Computed values

Crystal	Space group	Functional	Result	experimental value
ordered InTe0.5Se0.5	R3m	PBE+D3(BJ)	lattice parameter a 4.191 Å; cell parameter along the c axis 25.45 Å; crystallographic density D_x 5.613 g/cm^3; avg. NN distance r_NN 2.756 Å	-
GaInSSe	P-6m2	PET-MAD-S 1.6+D3(BJ) (machine-learned potential)	G_VRH 18.42 GPa; Young's modulus E in the Hill approximation 46.47 GPa; single-crystal elastic constant C11 87.91 GPa; single-crystal elastic constant C12 28.27 GPa; single-crystal elastic constant C13 12.99 GPa; single-crystal elastic constant C33 38.11 GPa	-
Ga2InPAs2	I-4m2	PBEsol	volume 23.5 Å^3/atom	-
FeSi-type ruthenium monosilicide	P2_13	GLLB-SC	calculated minimum direct band gap 0.422 eV	band gap 0.31 eV (activated resistivity)